Calculated properties

formula	symmetry	system	functional	calculated electronic band gap [eV]	lab value
Li2SiSe3	Cc	-	LC-ωPBE	8.43	-
Ag3TaSe4	P-43m	-	AM05	1.56	-
SiN	Pnnm	-	AM05	1.56	-
In2GaAlP4	Pm	-3% uniaxial strain along [010], other dimensions held	DD-PBE0	1.59	unstrained Al0.25Ga0.25In0.5P (alloy, F-43m): band gap = 2.25 eV (disordered alloy, at direct-indirect crossover composition)
Pb3SnO6	R-3	at 6 GPa	DFT-HSE06	2.00	-
Cs5AgCl4	I4/mmm	uniaxially strained by +1.6% along [001], zero transverse strain	DFT-HSE06	1.89	-
SnPtSe4	P2/m	-	DFT-HSE06	0.00	-
Li2ClBr	I-42d	-	TASK	8.55	-
Hf2CoCu	Fm-3m	-	DFT-r2SCAN	0.00	-
orthorhombic OsB2	Pmmn	+2% biaxial strain in the (001) plane, other dimensions held	DFT-HSE06	0.00	unstrained OsB2 (orthorhombic, Pmmn): band gap = 0 eV (metallic, no gap)
Y4GeO8	C2/m	-	DFT-r2SCAN	3.47	-
MgHg3S4	P3m1	+4.5% shear deformation between [1-100] and [0001]	DFT-HSE06	0.97	-
Nb3VSe10	Pm	-	DFT (LDA)	0.00	-
Ca2P	Pnnm	-	GAM	0.00	-
InSbS3	Cmc2_1	uniaxially strained by +2.4% along [010], zero transverse strain	PBEsol+D3(BJ)	0.43	-
ZrS3	P2_1/m	uniaxial [010] strain of -3%	GLLB-SC	1.67	unstrained ZrS3 (monoclinic, P21/m): optical gap = 2.17 eV (single crystal, optical transmission)
Hf2CSb	R-3m	same cell size and shape as Ti2CSb	WC	0.00	-
HgTe	F-43m	-	r2SCAN0	0.38	band gap = 0.0 eV (300 K)
Y4GaSi3	Cm	-	MS1	0.00	-
MgTiAu2	P6_3/mmc	-	DFT-PBEsol	0.00	-
LaLuScCd3	I4/mmm	-	DFT-HSE06	0.00	-
InNi2Sn	P4/mmm	-	SCAN+rVV10	0.00	-
Lu5YO9	P3m1	-	DFT-HSE06	5.61	-
V6RhSi	Pm-3	-	HISS	0.00	-
Mo3WO6	R3	-	DFT-HSE06	0.00	-
CsRbH2S2	Pm	-	HISS	4.70	-
InAl2P3	Imm2	under an applied pressure of 3 GPa	DD-RSH-CAM	2.23	-
GaSbO4	P2/c	-	DD-r2SCANH+SOC	4.56	-
SrO3	Aea2	under an applied pressure of 10 GPa	DFT-r2SCAN	3.05	-
cubic MgO2	-	-3% biaxial strain parallel to (001)	DFT-r2SCAN	4.72	MgO2 (Pa-3): optical gap = 4.41 eV (nanostructure, UV-Vis absorption)
Sc2P	P4/nmm	-	vdW-DF-cx	0.00	-
Heusler MnCo2Sb	Fm-3m	-	TM	0.00	-